{"compound": "MgCdZnTe3", "space_group": "P63mc, no. 186", "method": "SCAN+rVV10", "ΔH_f [eV per atom]": -0.59}
{"compound": "Pd7Cd", "space_group": "Fm-3m, no. 225", "system": "biaxial ε_∥ = -2.4%, (110) plane", "method": "r²SCAN", "volumetric mass density [g/cm³]": 11.80, "average nearest-neighbor distance [angstrom]": 2.723, "shortest Cd–X distance (X in the first shell) [angstrom]": 2.723, "longest Cd bond length in the first coordination shell [angstrom]": 2.876, "out-of-plane strain normal to (110) [%]": 3.099}
{"compound": "La2TaNbO8", "space_group": "P2", "method": "HSE06", "ΔH_f [eV per atom]": -3.37}
{"compound": "CsY5S8", "space_group": "C2/m, no. 12", "system": "lattice fixed to that of CsIn5S8", "method": "PBEsol", "theoretical min. direct gap [eV]": 1.845}
{"compound": "MgMnF6", "space_group": "Fm-3m, no. 225", "system": "moments alternating up-down-up-down", "method": "optPBE-vdW", "net spin moment [μ_B/atom]": 0.00}
{"compound": "Cu3Co4Ru", "space_group": "Cm, no. 8", "system": "lattice fixed to that of Rh3Co4Ru", "method": "r²SCAN", "theoretical band gap E_g [eV]": 0.00}
{"compound": "CdGa4Se7", "space_group": "C2/c, no. 15", "method": "r²SCANh", "theoretical min. direct gap [eV]": 1.031}
{"compound": "IrNi5", "space_group": "C2/m", "system": "-1.6% uniaxial strain along [001]", "method": "r²SCAN", "net spin moment [μ_B/atom]": 0.78}
{"compound": "Mn4P2O9", "space_group": "Pnma", "method": "MACE-MPA-0 (machine-learned potential)", "remark": "without LO-TO splitting", "highest optical phonon frequency at Γ [1/cm]": 1098}
{"compound": "Ti5C4N", "space_group": "Immm, no. 71", "method": "r²SCAN", "density of states within about 0.2 eV of the Fermi energy [states/eV per atom]": 0.180}
{"compound": "Rb2AgLaCl6", "space_group": "Fm-3m", "system": "-0.75% biaxial strain in the (110) plane", "method": "r²SCAN", "E(ε) − E(0) [meV/atom]": 0.442, "average in-plane stress (σ_xx + σ_yy)/2 (tensile > 0) [GPa]": -0.226}
{"compound": "Sc3Sb2Te", "space_group": "C2/m, no. 12", "system": "C2/m ordered phase", "method": "MACE-MPA-0 (machine-learned potential)", "atomic volume [Å3/atom]": 25.7}
{"compound": "indium tantalate", "space_group": "Cmcm, no. 63", "system": "(001) biaxial strain, ε_∥ = -2.4%, ε_⊥ = 0", "method": "r²SCAN", "theoretical min. direct gap [eV]": 4.078}
{"compound": "strontium metatantalate", "space_group": "P-31m, no. 162", "system": "biaxial ε_∥ = +2.4%, (10-10) plane", "method": "r²SCAN", "atomic volume [Å3/atom]": 14.9, "measured": "unstrained SrTa2O6 (Pnma): volume = 13.12 Å³/atom (diffraction)"}
{"compound": "TiTa7", "space_group": "P4/mmm, no. 123", "method": "r²SCAN", "atomic volume [Å3/atom]": 18.0}
{"compound": "Ga3Al5N7P", "space_group": "P3m1, no. 156", "system": "+1.5% shear, axes [1-100] and [0001]", "method": "SevenNet-0 (machine-learned potential)", "E(ε) − E(0) [meV/atom]": 0.518, "shearing stress (τ) [GPa]": 0.924}
{"compound": "LuMn6Se8", "space_group": "Fm-3m, no. 225", "system": "uniaxial [111] strain of +1%", "method": "PET-OMat-S (machine-learned potential)", "remark": "not the ground state", "E(ε) − E(0) [meV/atom]": 0.284, "uniaxial stress σ (positive in tension) [GPa]": 0.301}
{"compound": "Mn5Pd", "space_group": "P-62m", "method": "OFR2", "theoretical band gap E_g [eV]": 0.00}
{"compound": "Al2B2NAs3", "space_group": "Amm2, no. 38", "system": "lattice fixed to that of Ga2B2NAs3", "method": "HSE06", "theoretical band gap E_g [eV]": 0.00}
{"compound": "In2Al4As5Sb", "space_group": "P3m1, no. 156", "system": "lattice fixed to that of In2Al4P5Sb", "method": "HSE06", "theoretical min. direct gap [eV]": 1.601}
{"compound": "MgTaAg6", "space_group": "P4/mmm, no. 123", "method": "HSE06", "lowest optical phonon frequency at Γ (imaginary shown as negative) [1/cm]": 71.14}
{"compound": "Cd2CuC10N4O8H14Cl4", "space_group": "P-1", "method": "PBEsol+U", "maximum local spin moment [μB]": 0.757}
{"compound": "CsGeBiI6", "space_group": "P312", "method": "PET-OMAD-S (machine-learned potential)", "remark": "without LO-TO splitting", "highest optical phonon frequency at Γ [1/cm]": 146}
{"compound": "B2 CoFe", "system": "uniaxial [001] strain of +1.6%", "method": "PBEsol+SOC", "density of states within about 0.2 eV of the Fermi energy [states/eV per atom]": 0.824, "maximum local spin moment [μB]": 2.715, "magnitude of the largest atomic orbital magnetic moment [μB]": 0.066, "measured": "unstrained CoFe (Pm-3m): ordered moment = 2.9 μB (for Fe, ordered alloy, neutron diffraction and magnetometer)"}